Crystal & Space group & Case & Theory & Result & measured \\
\hline
thortveitite-type Y$_2$Si$_2$O$_7$ & - & - & HSE06@PBE & calculated bandgap energy 6.69 eV & - \\
trigonal Fe$_2$Ni intermetallic & #164 & (0001) face, 4.8 Å thick film & GGA-PBEsol & D(E) averaged from about 0.2 eV below to about 0.2 eV above E$_F$ 0.951 states/eV per atom; spin polarization near E$_F$ -60.51 %; maximum atom-resolved spin moment 2.865 μ_B & - \\
monoclinic SnGeS$_2$Se$_2$ & #6 & 2D form, 2L & PBE+D3(BJ) & average nearest-neighbor distance 2.525 Å; vertical height h between the lowest and highest atoms 8.905 Å; average layer spacing d$_{avg}$ 5.870 Å & - \\
3R-WS$_2$ & #160 & 2D form, 1 layer thick & PBE+D3(BJ) & calculated bandgap energy 1.93 eV & WS2 (R3m): optical gap 2.02 eV (film, 1 layer, photoluminescence band centre) \\